DFT results

r²SCAN gives Ru3Nb [R-3m, No. 166] a lattice parameter a of 5.474 Å, a unit-cell edge length c of 6.708 Å, a density of 11.34 g/cm3, a mean NN distance of 2.737 Å and an average distance from Nb to its 12 nearest neighbors of 2.737 Å.
r²SCAN predicts that Zn3CdMgSe5 [Imm2, No. 44] has a lattice parameter a of 4.097 Å, a lattice constant b of 4.097 Å, a unit-cell edge length c of 29.29 Å, a density of 4.917 g/cm3 and a mean NN distance of 2.493 Å.
r²SCAN gives AlAcTe2 [P21/m, No. 11] a lattice parameter a of 6.531 Å, a lattice constant b of 4.549 Å, a unit-cell edge length c of 9.136 Å, a density of 6.647 g/cm3, a mean NN distance of 2.964 Å and a conventional unit cell angle β of 110.4 degrees.
r²SCAN gives tetragonal PtS (at a pressure of 9 GPa) a lattice parameter a of 3.395 Å, a unit-cell edge length c of 6.109 Å, a density of 10.71 g/cm3, a mean NN distance of 2.284 Å, a shortest Pt nearest-neighbour distance of 2.284 Å and a distance from Pt to its farthest first-shell neighbor of 2.284 Å. In the lab, PtS (cooperite, P42/mmc) at ambient pressure shows a = 3.47, c = 6.1 Å and a density of 10.254 g/cm³ (298 K, X-ray diffraction).
r²SCAN predicts that ZnGeP2 [P-4m2, No. 115] ((001)-plane biaxial strain: +2%) has a lattice parameter a of 3.882 Å, a unit-cell edge length c of 5.382 Å, a density of 4.094 g/cm3, a mean NN distance of 2.355 Å, a shortest P nearest-neighbour distance of 2.348 Å and a distance from P to its farthest first-shell neighbor of 2.375 Å. Measurements on unstrained ZnGeP2 (chalcopyrite, I-42d) find a density of 4.04 g/cm³ (298 K).
HSE06+D3 predicts that SiSSe [Ima2, No. 46] has a lattice parameter a of 5.681 Å, a lattice constant b of 10.47 Å, a unit-cell edge length c of 5.714 Å, a density of 2.719 g/cm3, a mean NN distance of 2.177 Å and a shortest S nearest-neighbour distance of 2.132 Å. In the lab, SiSSe (phase not stated) shows a density of 2.67 g/cm³ (orthorhombic, shock-synthesised, X-ray density).
HSE predicts that ordered CdS0.4Se0.6 [R3m, No. 160] ((0001)-plane biaxial strain: -0.5%) has a lattice parameter a of 4.248 Å, a unit-cell edge length c of 52.59 Å, a density of 5.233 g/cm3, a mean NN distance of 2.594 Å, a shortest Cd nearest-neighbour distance of 2.546 Å and a distance from Cd to its farthest first-shell neighbor of 2.659 Å.
r²SCAN gives SiTe2 [I-42d] a lattice parameter a of 6.474 Å, a unit-cell edge length c of 9.902 Å, a density of 4.534 g/cm3, a mean NN distance of 2.529 Å, a shortest Si nearest-neighbour distance of 2.529 Å and a distance from Si to its farthest first-shell neighbor of 2.529 Å. In experiments on SiTe2 (CdI2 type, P-3m1), the density is 4.39 g/cm³ (pycnometry).
r²SCAN+D3(BJ) predicts that 4H-SnS2 [P63mc] (at 6 GPa) has a lattice parameter a of 3.588 Å, a unit-cell edge length c of 10.92 Å, a density of 4.987 g/cm3, a mean NN distance of 2.534 Å, a shortest S nearest-neighbour distance of 2.533 Å and a distance from S to its farthest first-shell neighbor of 2.537 Å. Measurements on SnS2 (berndtite-4H, P63mc) at ambient pressure find a = 3.65, c = 11.8 Å. Measurements on SnS2 (hexagonal, P-3m1) at ambient pressure find a density of 4.51 g/cm³.
r²SCAN predicts that NiAs-type MgSe ((0001)-plane biaxial strain: -0.75%) has a lattice parameter a of 3.812 Å, a unit-cell edge length c of 6.422 Å, a density of 4.244 g/cm3, a mean NN distance of 2.724 Å, a shortest Mg nearest-neighbour distance of 2.724 Å and a distance from Mg to its farthest first-shell neighbor of 2.724 Å. In experiments on unstrained MgSe (rock salt, Fm-3m), the density is 4.2 g/cm³.
r²SCAN gives Ag2SrBaP2 [P-3m1, No. 164] a lattice parameter a of 4.455 Å, a unit-cell edge length c of 8.623 Å, a density of 5.632 g/cm3, a mean NN distance of 2.830 Å, a shortest Ba nearest-neighbour distance of 3.416 Å and a distance from Ba to its farthest first-shell neighbor of 3.441 Å.
r²SCAN predicts that ZrHf3CN3 [P3m1, No. 156] has a lattice parameter a of 3.178 Å, a unit-cell edge length c of 10.95 Å, a density of 11.81 g/cm3 and a mean NN distance of 2.270 Å.
r²SCAN gives LiBa4CuC2O10 [I-42m] a lattice parameter a of 5.761 Å, a unit-cell edge length c of 15.26 Å, a density of 5.273 g/cm3 and a mean NN distance of 1.807 Å.
r²SCAN predicts that Al2CoY [Cmcm, No. 63] (+1.5% [100] uniaxial strain) has a lattice parameter a of 4.063 Å, a lattice constant b of 10.10 Å, a unit-cell edge length c of 6.910 Å, a density of 4.726 g/cm3, a mean NN distance of 2.525 Å and a shortest Al nearest-neighbour distance of 2.449 Å.
HSE gives Ga3InPSb2As [Pmm2, No. 25] (-2% [001] uniaxial strain) a lattice parameter a of 4.252 Å, a lattice constant b of 8.459 Å, a unit-cell edge length c of 5.855 Å, a density of 5.310 g/cm3, a mean NN distance of 2.509 Å and a shortest P nearest-neighbour distance of 2.425 Å.
r²SCAN predicts that AlGa3Ca [I4mm, No. 107] has a lattice parameter a of 4.344 Å, a unit-cell edge length c of 10.71 Å, a density of 4.539 g/cm3, a mean NN distance of 2.687 Å, a shortest Ga nearest-neighbour distance of 2.482 Å and a distance from Ga to its farthest first-shell neighbor of 2.611 Å.
GGA-PBEsol predicts that PdSe2 [P21/c, No. 14] (at a pressure of 1 GPa) (remark: doubtful: the cell's symmetry or starting geometry may have kept it from a lower structure) has a lattice parameter a of 4.003 Å, a lattice constant b of 5.791 Å, a unit-cell edge length c of 5.911 Å, a density of 7.253 g/cm3, a mean NN distance of 2.444 Å and a shortest Se nearest-neighbour distance of 2.435 Å. As measured, PdSe2 (distorted pyrite-type orthorhombic, Pbca) at ambient pressure has a density of 6.77 g/cm³.
r²SCAN gives In6NP2As3 [P3m1, No. 156] ((0001)-plane biaxial strain: -1%) a lattice parameter a of 4.106 Å, a unit-cell edge length c of 20.50 Å, a density of 5.490 g/cm3, a mean NN distance of 2.479 Å, a shortest In nearest-neighbour distance of 2.166 Å and a distance from In to its farthest first-shell neighbor of 2.631 Å.
r²SCAN+D3(BJ) predicts that V2Te [P4/nmm, No. 129] has a lattice parameter a of 3.214 Å, a unit-cell edge length c of 10.36 Å, a density of 7.123 g/cm3 and a mean NN distance of 2.659 Å.
r²SCAN predicts that herzenbergite (SnS) (+2% [001] uniaxial strain) has a lattice parameter a of 11.33 Å, a lattice constant b of 3.930 Å, a unit-cell edge length c of 4.641 Å, a density of 4.844 g/cm3, a mean NN distance of 2.634 Å and a shortest S nearest-neighbour distance of 2.634 Å. In the lab, SnS (Pnma) shows a = 11.19, b = 3.98, c = 4.33 Å (295 K, synchrotron powder XRD, on the paper's own axes). In the lab, unstrained SnS (Pnma) shows a density of 5.08 g/cm³ (288 to 298 K).
r²SCAN gives KHI2 [I4/mcm] (-1.5% biaxial strain in the (001) plane) a lattice parameter a of 7.924 Å, a unit-cell edge length c of 8.755 Å, a density of 3.551 g/cm3, a mean NN distance of 2.348 Å, a shortest K nearest-neighbour distance of 3.666 Å and a distance from K to its farthest first-shell neighbor of 3.666 Å.
r²SCAN gives SnPb3MgS5 [R3m, No. 160] (-3.6% [0001] uniaxial strain) a lattice parameter a of 4.132 Å, a unit-cell edge length c of 48.98 Å, a density of 6.363 g/cm3, a mean NN distance of 2.859 Å, a shortest Pb nearest-neighbour distance of 2.940 Å and a distance from Pb to its farthest first-shell neighbor of 2.975 Å.
r²SCAN predicts that ordered ZnSe0.5Te0.5 [P-4m2, No. 115] (+0.5% [001] uniaxial strain) has a lattice parameter a of 4.166 Å, a unit-cell edge length c of 5.903 Å, a density of 5.468 g/cm3, a mean NN distance of 2.524 Å, a shortest Te nearest-neighbour distance of 2.615 Å and a distance from Te to its farthest first-shell neighbor of 2.615 Å.
r²SCAN gives Cs2AgCl [Cmcm] a lattice parameter a of 5.095 Å, a lattice constant b of 28.14 Å, a unit-cell edge length c of 4.984 Å, a density of 3.803 g/cm3 and a mean NN distance of 3.310 Å.